Computed values

FeNiSi2 (P2_1), +2% uniaxial strain along [100]; DFT-PBE; lattice parameter a 4.543 Å; b-axis lattice constant 4.447 Å; c-axis length 4.440 Å; mass density 6.321 g/cm3; mean nearest-neighbour distance 2.310 Å; minimum first-shell distance around Si 2.291 Å
YSc2AlN4 (P2/m), -3% uniaxial strain along [010]; DFT-PBEsol; lattice parameter a 5.553 Å; b-axis lattice constant 3.085 Å; c-axis length 5.598 Å; mass density 4.837 g/cm3; mean nearest-neighbour distance 2.174 Å; minimum first-shell distance around Sc 2.162 Å
HfZrMo4N6 (P3m1); DFT-PBE; lattice parameter a 2.929 Å; c-axis length 17.34 Å; mass density 9.508 g/cm3; mean nearest-neighbour distance 2.205 Å
PdZnPb8 (C222); DFT-PBEsol; lattice parameter a 6.699 Å; b-axis lattice constant 12.17 Å; c-axis length 6.719 Å; mass density 11.09 g/cm3; mean nearest-neighbour distance 2.886 Å; minimum first-shell distance around Pb 2.865 Å
FeAu7 (I4/mmm), +2% uniaxial strain along [110]; DFT-PBEsol; lattice parameter a 5.791 Å; c-axis length 7.909 Å; mass density 17.96 g/cm3; mean nearest-neighbour distance 2.836 Å; minimum first-shell distance around Fe 2.836 Å; longest Fe–X distance (X = first-shell neighbor) 2.896 Å
CdCl2-type NiI2; rev-vdW-DF2 (remark: not the ground state); lattice parameter a 3.915 Å; c-axis length 19.55 Å; mass density 6.001 g/cm3; mean nearest-neighbour distance 2.720 Å [experiment: a = 3.9 Å (rhombohedral layered, hexagonal setting, XRD), density 5.8 g/cm³]
ordered Ta0.2Nb0.8N (R-3m), at 8 GPa; DFT-PBEsol; lattice parameter a 3.075 Å; c-axis length 37.60 Å; mass density 10.07 g/cm3; mean nearest-neighbour distance 2.166 Å; minimum first-shell distance around Ta 2.155 Å; longest Ta–X distance (X = first-shell neighbor) 2.155 Å
ordered Hf0.75Ti0.25O2 (Immm); DFT-PBEsol; lattice parameter a 6.276 Å; b-axis lattice constant 6.727 Å; c-axis length 6.730 Å; mass density 8.314 g/cm3; mean nearest-neighbour distance 2.008 Å; minimum first-shell distance around Ti 1.970 Å
ScInGaAlO6 (R3), +3% biaxial strain in the (0001) plane; DFT-PBEsol; lattice parameter a 5.324 Å; c-axis length 13.41 Å; mass density 5.335 g/cm3; mean nearest-neighbour distance 1.995 Å; minimum first-shell distance around In 2.112 Å; longest In–X distance (X = first-shell neighbor) 2.328 Å
NbReGe2Si2 (Cm); DFT-PBEsol; lattice parameter a 8.719 Å; b-axis lattice constant 3.252 Å; c-axis length 6.560 Å; mass density 9.258 g/cm3; mean nearest-neighbour distance 2.638 Å; conventional unit-cell parameter β 112.0 deg
ordered GeS0.25Se0.75 (Pm), -0.8% biaxial strain in the (001) plane; rev-vdW-DF2; lattice parameter a 4.354 Å; b-axis lattice constant 3.807 Å; c-axis length 10.94 Å; mass density 5.124 g/cm3; mean nearest-neighbour distance 2.538 Å; minimum first-shell distance around Ge 2.437 Å
CaSrHf2O6 (P4/mmm); DFT-PBEsol; lattice parameter a 4.079 Å; c-axis length 8.157 Å; mass density 7.104 g/cm3; mean nearest-neighbour distance 2.203 Å
wurtzite AlSb, -1.5% biaxial strain in the (0001) plane; DFT-PBEsol; lattice parameter a 4.283 Å; c-axis length 7.216 Å; mass density 4.308 g/cm3; mean nearest-neighbour distance 2.644 Å; minimum first-shell distance around Sb 2.644 Å; longest Sb–X distance (X = first-shell neighbor) 2.673 Å [experiment: unstrained AlSb (cubic, F-43m): density 4.26 g/cm³ (298 K)]
monoclinic BaBiO3 (C2/m), +1% uniaxial strain along [010]; DFT-r2SCAN; lattice parameter a 10.62 Å; b-axis lattice constant 6.212 Å; c-axis length 6.184 Å; mass density 7.866 g/cm3; mean nearest-neighbour distance 2.259 Å; minimum first-shell distance around Bi 2.126 Å [experiment: BaBiO3 (monoclinic distorted perovskite, C2/m): a = 6.182, b = 6.136, c = 8.663 Å (ceramic, 300 K, X-ray powder diffraction, on the paper's own axes); unstrained BaBiO3 (orthorhombic): density 7.88 g/cm³]
Ni3B (Pnma); DFT-r2SCAN; lattice parameter a 5.154 Å; b-axis lattice constant 6.556 Å; c-axis length 4.338 Å; mass density 8.469 g/cm3; mean nearest-neighbour distance 2.009 Å; minimum first-shell distance around Ni 2.009 Å [experiment: a = 5.222, b = 6.617, c = 4.392 Å (293 K, diffraction, on the paper's own axes), density 8.17 g/cm³ (298 K)]
Ca2ZrTiO6 (P4/mmm), at 9 GPa; DFT-PBE; lattice parameter a 3.968 Å; c-axis length 7.870 Å; mass density 4.225 g/cm3; mean nearest-neighbour distance 2.095 Å; minimum first-shell distance around Ti 1.875 Å; longest Ti–X distance (X = first-shell neighbor) 1.984 Å